Calculated properties

compound  symmetry  measured  theory  result
AgPbOBr  P4/nmm  -  r2SCAN+rVV10  lowest optical vibration at Γ 24 cm⁻¹; highest vibration at Γ, with the longitudinal shift 475 cm⁻¹; least principal static permittivity 11.77
LiGe2N3  Cmc21  band gap 4.16 eV  r2SCAN meta-GGA  calculated band gap 3.48 eV
zinc bromide (ZnBr2)  I-42d  ZnBr2 (I41/acd): density 4.219 g/cm³ (277 K), cohesive energy 162.6 kcal/mol  r2SCAN meta-GGA  density 4.11 g/cm³; energy above competing phases -1042 meV/atom; cohesive energy 2.42 eV/atom
SrGa2ThO6  R3  -  HSE06 hybrid DFT  calculated least direct gap 5.50 eV
Ta3SeI7  P63mc  -  HSE06 hybrid DFT  calculated band gap 1.25 eV
CaGa2  P63/mmc  -  r2SCAN meta-GGA  phonon-limited resistivity at 300 K 31.4 μΩ cm
vanadium(V) oxide (V2O5)  P212121  V2O5 (Pmmn): refractive index 2.42  r2SCAN, of the electrons alone, at long wavelengths  refractive index 2.258; birefringence 0.029
Sc2Ti3CN4  R-3m  -  DFT (PBEsol)  density 4.98 g/cm³; states at Fermi level 0.25 per eV per atom
NaSnSb  P63mc  -  r2SCAN+rVV10  density 4.50 g/cm³; cohesive energy 2.72 eV/atom
NbSiAs  P4/nmm  volume 16.04 Å³/atom (diffraction)  DFT (PBEsol)  volume 15.8 Å³/atom
MgNb2O3N2  Cmcm  -  r2SCAN meta-GGA  energy of formation -2.18 eV/atom
Sr2FeH6  Fm-3m  -  r2SCAN meta-GGA  volume 11.3 Å³/atom
NaTaSeS  P3m1  -  HSE06 hybrid DFT  calculated band gap 0.82 eV
BaCu4Te3  Cmcm  -  r2SCAN meta-GGA  net moment 0.00 μB/atom
Rb2Ca(TeO3)2  R-3m  -  r2SCAN meta-GGA  mean electron mass 2.06 m_e
HgTl3Bi  I4mm  -  PBEsol, at 300 K with vibrations  volume at 300 K with vibrations by PBEsol 29.25 Å³ per atom
Mg2AlSi3  P4/mmm  -  r2SCAN, for the best-conducting or the mean polarisation  energy of the lowest plasmon for the best-conducting or the mean polarisation 16.55 eV
post-perovskite CaPtO3  -  -  r2SCAN meta-GGA  mean electron mass 1.27 m_e
tritin tetroxide (Sn3O4)  P21/c  -  r2SCAN+rVV10 with independent particles and HSE06's gap  electronic permittivity by independent particles 5.46; spread of the onset of absorption between polarisations 0.50 eV; limiting solar efficiency of a film 500 nm thick 6.0 %; absorption coefficient at 589 nm 0.00 per μm
Tl2HgBr4  P4/mmm  -  r2SCAN, of the electrons alone, at long wavelengths  refractive index 2.322; birefringence 0.129
potassium tin tribromide (KSnBr3)  R-3  -  r2SCAN+rVV10  volume 37.9 Å³/atom
K3Nb3O6(BO3)2  P31m  -  r2SCAN meta-GGA  largest coupling of a longitudinal thickness vibration 43.1 %; largest longitudinal piezoelectric strain coefficient 36.8 pC/N; largest longitudinal piezoelectric stress coefficient 4.38 C/m²; largest transverse coefficient e31,f of a clamped film 2.30 C/m²; largest longitudinal piezoelectric voltage coefficient 108.0 mV m/N; largest harvesting figure e31,f²/ε 17.0 GPa
K6CdTe4  P63mc  -  r2SCAN meta-GGA  volume 40.6 Å³/atom
Au5Sn  R32  density 16300 kg/m³ (ζ')  DFT (PBE)  density 16.14 g/cm³; energy above competing phases 16 meV/atom; cohesive energy 3.11 eV/atom; states at Fermi level 0.30 per eV per atom